Formula	Symmetry	Case	Method	Remark	Result	measured
SrAl2S2Se2	Cccm	-	LDA	-	orientationally averaged effective hole mass (harmonic average) 0.724 mₑ	-
Mn2RuAl2Ga	I4mm	-	r²SCAN	-	ΔEf -0.39 eV per atom	-
KSr2O6I	R-3	+0.75% (11-20) biaxial strain	HSE06	-	theoretical bandgap 4.63 eV	-
K2Mg2SbP	P21/m	2 + 2 superlattice	r²SCAN	-	V/N 28.5 Å³ per atom	-
La2InGe	Amm2	-	r²SCAN	-	theoretical bandgap 0.00 eV	-
LaCd3Al2	P6/mmm	-	PET-OMat-S (machine-learned potential)	-	Hill-averaged shear modulus GH 20.40 GPa; aggregate Young's modulus Y (VRH) 54.54 GPa; elastic stiffness c11 76.80 GPa; elastic stiffness c12 48.91 GPa; elastic stiffness c13 37.22 GPa; elastic stiffness c33 101.3 GPa	-
NbO	Pm-3m	at 5 GPa	r²SCAN	-	V/N 12.3 Å³ per atom	NbO (Pm-3m) at ambient pressure: volume = 12.44 Å³/atom (diffraction)
Ga2AlB2N5	R3m	-	r²SCAN	without LO-TO splitting	ω_max(Γ) 1182 cm-1	-